Simulation summary

Crystal, Space group, Theory, Remark, Result, experiment
tantalum niobium carbide Ta2NbC3, No. 174, PET-OMat-S (machine-learned potential), -, elastic modulus C44 122.4 GPa, -
rocksalt CdTe, -, DFT-PBEsol, -, elastic modulus C44 15.06 GPa; isotropic Poisson ratio (VRH) 0.334; longitudinal sound velocity vl (polycrystalline) 3.392 km s⁻¹; polycrystalline shear wave velocity 1.695 km s⁻¹; Debye temperature derived from elastic moduli 188.5 K, "CdTe (F-43m): Debye temperature = 160 K (calorimetric, limit T to 0 K); CdTe (zincblende, F-43m): Poisson's ratio = 0.41, longitudinal speed of sound = 3.4 km/s (300 K), transverse speed of sound = 1.7 km/s (300 K)"
InGa3TeSe3, No. 156, PET-OMAD-S+D3(BJ) (machine-learned potential), -, elastic modulus C44 11.97 GPa; isotropic Poisson ratio (VRH) 0.274, -
gallium lutetium oxide GaLu3O6, No. 146, SevenNet-l3i5 (machine-learned potential), -, elastic modulus C44 65.30 GPa, -
SnSi6C7, No. 160, PET-MAD-S 1.6 (machine-learned potential), -, elastic modulus C44 128.0 GPa; isotropic Poisson ratio (VRH) 0.190; estimated Vickers hardness (empirical correlation) 23.20 GPa; longitudinal sound velocity vl (polycrystalline) 10.09 km s⁻¹; polycrystalline shear wave velocity 6.240 km s⁻¹; Debye temperature derived from elastic moduli 916.8 K, -
hexagonal VB2, -, PET-OMat-S (machine-learned potential), -, elastic modulus C44 210.9 GPa; isotropic Poisson ratio (VRH) 0.170; longitudinal sound velocity vl (polycrystalline) 10.70 km s⁻¹; polycrystalline shear wave velocity 6.748 km s⁻¹; Debye temperature derived from elastic moduli 1112 K, Debye temperature = 880 K
zirconium tantalum niobium nitride Zr2Ta3NbN6, No. 187, SevenNet-l3i5 (machine-learned potential), -, elastic modulus C44 146.8 GPa; isotropic Poisson ratio (VRH) 0.286; longitudinal sound velocity vl (polycrystalline) 6.609 km s⁻¹; polycrystalline shear wave velocity 3.621 km s⁻¹; Debye temperature derived from elastic moduli 537.2 K, -
chalcopyrite CuGaS2, -, DFT-PBEsol, -, elastic modulus C44 50.47 GPa; isotropic Poisson ratio (VRH) 0.319; longitudinal sound velocity vl (polycrystalline) 5.588 km s⁻¹; polycrystalline shear wave velocity 2.880 km s⁻¹; Debye temperature derived from elastic moduli 362.4 K, Debye temperature = 356 K (single crystal)
In3PAs2, I-4m2, PET-OMAD-S (machine-learned potential), -, elastic modulus C44 35.88 GPa; isotropic Poisson ratio (VRH) 0.293; estimated Vickers hardness (empirical correlation) 4.048 GPa; longitudinal sound velocity vl (polycrystalline) 4.147 km s⁻¹; polycrystalline shear wave velocity 2.242 km s⁻¹; Debye temperature derived from elastic moduli 247.5 K, -
ruthenium nickel silicide RuNi4Si10, No. 166, SevenNet-0 (machine-learned potential), -, elastic modulus C44 16.85 GPa, -
calcium zirconium phosphide CaZrP2, No. 166, MACE-MPA-0 (machine-learned potential), -, elastic modulus C44 64.78 GPa; isotropic Poisson ratio (VRH) 0.209; longitudinal sound velocity vl (polycrystalline) 6.332 km s⁻¹; polycrystalline shear wave velocity 3.838 km s⁻¹; Debye temperature derived from elastic moduli 455.4 K, -
indium aluminum oxide InAlO3, No. 155, MACE-MPA-0+D3(BJ) (machine-learned potential), -, elastic modulus C44 84.20 GPa; isotropic Poisson ratio (VRH) 0.300; longitudinal sound velocity vl (polycrystalline) 7.283 km s⁻¹; polycrystalline shear wave velocity 3.892 km s⁻¹; Debye temperature derived from elastic moduli 588.3 K, -
magnesium cobalt oxide MgCoO3, No. 148, DFT-PBE, -, elastic modulus C44 77.46 GPa; largest on-site spin moment 0.685 μB; isotropic Poisson ratio (VRH) 0.289; longitudinal sound velocity vl (polycrystalline) 7.840 km s⁻¹; polycrystalline shear wave velocity 4.270 km s⁻¹; Debye temperature derived from elastic moduli 666.5 K, -
theta-TaN, P-6m2, CHGNet 0.3.0 (machine-learned potential), -, elastic modulus C44 76.74 GPa; isotropic Poisson ratio (VRH) 0.388; longitudinal sound velocity vl (polycrystalline) 5.366 km s⁻¹; polycrystalline shear wave velocity 2.300 km s⁻¹; Debye temperature derived from elastic moduli 348.9 K, -
Hg2SeTe, No. 160, DFT-r2SCAN, -, elastic modulus C44 10.88 GPa; isotropic Poisson ratio (VRH) 0.368; longitudinal sound velocity vl (polycrystalline) 2.812 km s⁻¹; polycrystalline shear wave velocity 1.286 km s⁻¹; Debye temperature derived from elastic moduli 134.9 K, -
GeSSe, No. 156, rev-vdW-DF2, -, elastic modulus C44 10.25 GPa, -
lithium cadmium tantalum oxide Li2CdTa2O7, No. 139, MACE-MPA-0 (machine-learned potential), -, elastic modulus C44 57.29 GPa; isotropic Poisson ratio (VRH) 0.265; longitudinal sound velocity vl (polycrystalline) 5.494 km s⁻¹; polycrystalline shear wave velocity 3.106 km s⁻¹; Debye temperature derived from elastic moduli 446.9 K, -
WZ InAs, -, AM05, doubtful, elastic modulus C44 21.79 GPa; isotropic Poisson ratio (VRH) 0.289; estimated Vickers hardness (empirical correlation) 3.947 GPa; longitudinal sound velocity vl (polycrystalline) 3.989 km s⁻¹; polycrystalline shear wave velocity 2.171 km s⁻¹; Debye temperature derived from elastic moduli 236.3 K, "InAs (F-43m): Poisson's ratio = 0.28 (polycrystal), Knoop hardness = 4.22 GPa, longitudinal speed of sound = 4.35 km/s, transverse speed of sound = 2.35 km/s, Debye temperature = 249 K (bulk value)"
InB2PAs2, No. 156, MACE-MPA-0 (machine-learned potential), -, elastic modulus C44 23.46 GPa; isotropic Poisson ratio (VRH) 0.341; estimated Vickers hardness (empirical correlation) 4.365 GPa; longitudinal sound velocity vl (polycrystalline) 4.845 km s⁻¹; polycrystalline shear wave velocity 2.380 km s⁻¹; Debye temperature derived from elastic moduli 308.2 K, -
Cd5Zn2SSe6, R3m, Stillinger-Weber (force field), -, elastic modulus C44 26.75 GPa; isotropic Poisson ratio (VRH) 0.272; longitudinal sound velocity vl (polycrystalline) 4.264 km s⁻¹; polycrystalline shear wave velocity 2.388 km s⁻¹; Debye temperature derived from elastic moduli 268.0 K, -
MgCdGe2O6, No. 146, PET-MAD-S 1.6 (machine-learned potential), -, elastic modulus C44 59.05 GPa, -
indium gallium selenide InGa3Se4, No. 156, PET-MAD-S 1.6+D3(BJ) (machine-learned potential), -, elastic modulus C44 9.47 GPa; isotropic Poisson ratio (VRH) 0.257, -
In4PAs3, No. 121, PET-OMat-S (machine-learned potential), -, elastic modulus C44 36.36 GPa, -
CdHgSeTe, No. 156, PET-OMat-S (machine-learned potential), -, elastic modulus C44 11.43 GPa; isotropic Poisson ratio (VRH) 0.344; longitudinal sound velocity vl (polycrystalline) 2.915 km s⁻¹; polycrystalline shear wave velocity 1.421 km s⁻¹; Debye temperature derived from elastic moduli 147.4 K, -